Computed values

Li$_{2}$(IO$_{3}$)$_{2}$(O$_{2}$) [P1] by r2SCAN (remark: the magnetic order is undecided) => magnetization M 0.08 Bohr magnetons per atom
NaMnCl3 [Pnma] by r2SCAN+U => cell volume per atom 22.1 Å³/atom [observed: NaMnCl3 (R-3): volume 23.36 Å³/atom (diffraction)]
BaAgTiRuO6 [F-43m] by HSE06 => magnetization M 0.00 Bohr magnetons per atom
CoBeSi [P4/nmm], spin polarisation off by r2SCAN => cell volume per atom 11.0 Å³/atom
Re$_{2}$Be$_{3}$Si [P6$_{3}$/mmc] by r2SCAN => E$_{f}$ -0.25 eV/atom
Ba2Fe4Cr2O11 [R3], double counting: following, kelvin: 600 by PBEsol+DMFT at 600 K => magnetic-ion character at the poorer band edge in DMFT, set to 0 if gapless or if a wide band determines the gap 28 %
CuGaBr4 [P-42c] by PBE => density ρ 3.91 g/cm³, energy above the convex hull of competing phases -34 meV/atom, energy of cohesion 2.62 eV/atom
Ta$_{3}$Ni$_{4}$Be$_{2}$Si$_{2}$ [Immm] by PBE => magnetization M 0.00 Bohr magnetons per atom
NaYPb [F$\bar{4}$3m] by r2SCANh => calculated bandgap 1.30 eV
SrCaPd$_{2}$Ge$_{2}$ [P2$_{1}$] by r2SCAN => E$_{f}$ -0.77 eV/atom
Li$_{8}$Al [I4/mmm] by PBE => E$_{f}$ -0.04 eV/atom
Ti$_{4}$FeGe$_{3}$ [I4/mcm] by PBEsol => cell volume per atom 14.6 Å³/atom
TlCl [P6$_{3}$/mmc] by HSE06 => calculated direct band gap 3.12 eV [observed: TlCl (CsCl structure, Pm-3m): smallest direct gap 3.41 eV (4.2 K, X6+ to X6-)]
Hf$_{2}$WC$_{3}$ [P$\bar{3}$m1] by r2SCAN => density ρ 13.70 g/cm³, energy above the convex hull of competing phases 83 meV/atom, energy of cohesion 7.96 eV/atom, N(E$_{F}$) 0.22 per eV per atom
Ca$_{2}$SiSe$_{4}$ [Fd$\bar{3}$m] by r2SCAN+rVV10 => E$_{f}$ -1.37 eV/atom
defect chalcopyrite CdGa2S4 [I-4] by r2SCANh => magnetization M 0.00 Bohr magnetons per atom
Ti$_{5}$S$_{8}$ [P$\bar{3}$m1], spin polarisation off by r2SCAN => density ρ 3.48 g/cm³, energy of cohesion 5.22 eV/atom, N(E$_{F}$) 0.735 per eV per atom
RaHfO$_{3}$ [Pm$\bar{3}$m] by HSE06 => cell volume per atom 15.0 Å³/atom
MnSbO$_{4}$ [I4$_{1}$md] by r2SCAN => cell volume per atom 11.0 Å³/atom
LiLu3O5 [P-3] by HSE06 => calculated direct band gap 5.88 eV, density ρ 8.74 g/cm³, energy above the convex hull of competing phases 63 meV/atom
cerium iron silicide (CeFe10Si2) [C2/m] by r2SCAN => cell volume per atom 13.1 Å³/atom
antifluorite K2ReCl6 [Fm-3m] by r2SCAN+rVV10 => maximum atomic magnetic moment μ$_{max}$ 1.81 Bohr magnetons, saturation magnetisation μ_0M_s 0.00 T, E(lowest non-FM order) − E(FM) -18 meV per magnetic atom [observed: ordered moment 2.7 μB (for Re, neutron diffraction)]
Ta$_{2}$V$_{3}$B$_{4}$P$_{3}$ [P$\bar{6}$m2] by r2SCAN => G 183 GPa, Young's modulus E 438 GPa
Na$_{2}$P$_{3}$ [Fmmm] by HSE06 => calculated bandgap 0.57 eV
rubidium lithium aluminum oxide (RbLi4AlO4) [P-1] by a learned potential, on a structure that the potential relaxed and DFT didn't => mean atomic volume of the structure optimised with a machine-learned potential and not with DFT 11.68 Å³/atom, MLIP formation energy (MLIP-relaxed structure, no DFT relaxation) -2.353 eV/atom, ΔE$_{MLIP}$ vs. competing phases (MLIP-relaxed, not DFT-relaxed) 70 meV/atom
NaCuMn$_{3}$Se$_{4}$ [Cmme] by r2SCAN => magnetization M 0.00 Bohr magnetons per atom
AsSeI [C2] by diffusion Monte Carlo on cohesion (with LDA's fixed nodes) => cohesive energy E$_{coh}$ from diffusion quantum Monte Carlo 2.39 eV/atom
CsSn2I5 [Cmmm] by r2SCAN+rVV10 => magnetization M 0.00 Bohr magnetons per atom
B6As3S [P-3m1] by r2SCAN+rVV10 => calculated direct band gap 1.55 eV
iron vanadium rhenium oxide (FeVReO6) [P-421m] by r2SCAN+rVV10 => calculated bandgap 0.00 eV
ThIrAs [F$\bar{4}$3m] by PBE => magnetization M 0.00 Bohr magnetons per atom
Ge(TeO$_{3}$)$_{2}$ [P2$_{1}$/c] by HSE06 => calculated bandgap 5.25 eV